Simulation summary

Formula	Space group	Theory	Result	experiment
full-Heusler Co2MnSn	-	LDA	net moment 1.25 μB per atom	saturation moment per atom 1.27 μB (saturation magnetisation)
Cs2PdSe8	I41/acd	revPBE+D3	energy of formation -0.42 eV per atom	-
Mn2Mo3O8	P63mc	r2SCAN+D4	lattice constant a 5.771 Å; lattice constant c 10.187 Å	a = 5.798, c = 10.271 Å (single crystal, 300 K, single-crystal X-ray diffraction)
SrO2	I4/mmm	PBE+D3	energy of formation -1.99 eV per atom	formation enthalpy -641.42 kJ/mol (298 K)
pyrite-type nickel disulfide	-	revPBE	calculated band gap 0.00 eV	band gap 0.3 eV (pyrite)
tetragonal barium carbide	-	MS2	calculated band gap 2.12 eV	-
β-lead fluoride	-	r2SCAN+rVV10	highest phonon at Γ with LO-TO splitting 333 cm⁻¹; LO phonon at Γ 333 cm⁻¹	zone-centre LO phonon 340 cm⁻¹ (fluorite, 100 K)
Na2ZnSn2S6	No. 43	optB86b-vdW	volume 25.3 Å³ per atom	volume 25.28 Å³/atom (293 K, diffraction)